First-principles data

Q: What does SevenNet-l3i5 (machine-learned potential) give for monoclinic ordered Cr$_2$Al$_{0.5}$In$_{0.5}$B$_2$ (space group #12)?
A: The formation energy is -0.36 eV/atom.

Q: What does r²SCAN give for monoclinic Zn$_7$Se$_2$Te$_5$ (space group #12) (remark: doubtful: it includes the strain energy of another functional's geometry)?
A: The formation energy is -0.34 eV/atom.

Experiment gives MgCuAs (P4/nmm) a volume of 16.31 Å³/atom (diffraction).
Task: estimate the rMS-RPBEl result for tetragonal MgCuAs (space group #129).
Answer: volume 16.6 Å³/atom

Task: estimate the r²SCAN result for Li2ZnCl2Br2 (space group Cmmm).
Answer: static dielectric constant 12.4

Task: estimate the r²SCAN result for tetragonal ordered Cs$_{0.5}$K$_{0.5}$NaTe (space group #99) (+1.2% biaxial strain parallel to (110)).
Answer: lowest optical phonon at the zone centre (negative if imaginary) 48.85 cm⁻¹

Q: What does CHGNet 0.3.0+D3(BJ) (machine-learned potential) give for Rb4HClBr2 (space group P2/m) (-1% uniaxial strain along [001])?
A: The volume is 36.7 Å³/atom.

Measurements on VPt3 (I4/mmm) find a saturation moment per atom of 0.025 μB (4.2 K, high-field magnetization to 150 kOe).
Task: estimate the HSEsol result for D022 VPt$_3$.
Answer: magnetic moment 0.29 μB/atom

Task: estimate the rev-vdW-DF2 result for orthorhombic TaWTi$_2$C$_4$ (space group #25).
Answer: density of states within about 0.2 eV of the Fermi level 0.832 states/eV per atom